DFT results

## PtRh4Al5 in P4/m
BLYP results
remark: doubtful: it includes the strain energy of another functional's geometry
formation energy per atom: -0.98 eV/atom

## trigonal Sn2GeSeTe2 in P3m1
DFT-PBE results
formation energy per atom: -0.25 eV/atom

## orthorhombic W2MoReTe8 in Pmm2
DFT (LDA) results
remark: doubtful: it includes the strain energy of another functional's geometry
formation energy per atom: -0.08 eV/atom

## tetragonal CaBGeN in P4/nmm
MACE-MPA-0 (machine-learned potential) results
formation energy per atom: -0.57 eV/atom

## orthorhombic Si2CO6 in C222
SevenNet-0+D3(BJ) (machine-learned potential) results
formation energy per atom: -2.16 eV/atom

## monoclinic hafnium silicate (HfSiO4) in P21
SevenNet-0 (machine-learned potential) results
formation energy per atom: -3.07 eV/atom
observed: HfSiO4 (I41/amd): formation enthalpy = -2050 kJ/mol, or -3.542 eV/atom (powder, 298 K, drop solution calorimetry)

## hexagonal NdAuSn in P63mc
r2SCAN+D3(BJ) results
remark: doubtful: it includes the strain energy of another functional's geometry
formation energy per atom: -0.87 eV/atom

## gamma′-Fe4C, magnetic ordering: ferromagnetic
DFT (LDA) results
remark: doubtful: it includes the strain energy of another functional's geometry
formation energy per atom: 0.14 eV/atom